Computed values

tetragonal FePd3Ni12 (space group P4/mmm, #123) was studied in PBEsol, where its volume equals 11.3 Å³/atom.
Ti2MoSn (space group P42/mmc) was studied in PET-OMat-S (machine-learned potential), where its volume equals 17.3 Å³/atom.
Within MS0, rhombohedral TlFeF6 (space group R-3, #148) is found to have a magnetic moment of 0.62 μB/atom.
Within PBEsol, rhombohedral Ni (space group R-3m, #166) is found to have an elastic constant C12 of 168.4 GPa, an elastic constant C13 of 135.1 GPa, an elastic constant C33 of 418.2 GPa, an elastic constant C44 of 74.93 GPa, a largest spin moment on one atom of 0.665 μB and a Poisson's ratio (Hill average) of 0.313. As measured, Ni (fcc, Fm-3m) has an ordered moment of 0.6 μB (for Ni, 0 K, neutron diffraction). As measured, Ni (phase not stated) has a Poisson's ratio of 0.31 (polycrystal, 298 K, wrought, value given for metal and its alloys).
tetragonal Ta5MoSi4 (space group P4/m, #83) was studied in PET-OMat-S (machine-learned potential), where its lowest optical phonon at the zone centre (negative if imaginary) equals 89.50 cm⁻¹.
monoclinic Ba2Ca2Zn2AsPBi2 (space group Cm, #8) (6 GPa) was studied in r²SCAN, where its calculated smallest direct gap equals 0.552 eV.
tetragonal HfTi3N2 (space group P4mm, #99) (uniaxial ε_[001] = +2.25%, ε⊥ = 0) was studied in r²SCAN, where its mean distance to the nearest neighbour equals 2.120 Å, its shortest distance from Ti to its first shell of neighbours equals 2.038 Å and its longest distance from Ti to its first shell of neighbours equals 2.212 Å.
LaSc6GaN8 (space group C2/m) was studied in r²SCAN, where its mean distance from the Ga site to its 6 nearest neighbours equals 2.252 Å.
C30H36Br2N2O4 (space group P-1) (at 1.5 GPa) was studied in HSE06+D3(BJ), where its calculated smallest direct gap equals 2.759 eV.
Within r²SCAN+D3(BJ)-ATM, Lu2ScAlO6 (space group C2/m) (remark: doubtful: it includes the strain energy of another functional's geometry) is found to have a formation energy of -3.69 eV/atom.
trigonal MgHg4S5 (space group P3m1, #156) (P3m1 ordering, 10% unlike pairs) was studied in SOGGA11-X, where its calculated smallest direct gap equals 2.497 eV.
Within PBEsol, monoclinic TiNi5 (space group C2/m, #12) is found to have a formation energy of -0.30 eV/atom.
Within LDA, hexagonal GaTe (space group P63/mmc) (at 6 GPa) is found to have a density of states within about 0.2 eV of the Fermi level of 0.035 states/eV per atom.
tetragonal In2SnS (space group I-42d, #122) was studied in MACE-MPA-0+D3(BJ) (machine-learned potential) (remark: without LO-TO splitting), where its highest zone-center phonon equals 237 cm-1.
monoclinic Mg2Ge3ZnS6 (space group P2/m, #10) was studied in LDA, where its density of states within about 0.4 eV of the Fermi level equals 0.058 states/eV per atom.
tetragonal CrPt3 (space group I4/mmm, #139) (collinear AFM, moments changing sign from one (110) plane to the next) was studied in PBEsol, where its volume equals 14.4 Å³/atom. Measurements on CrPt3 (Pm-3m) find a volume of 14.52 Å³/atom (diffraction).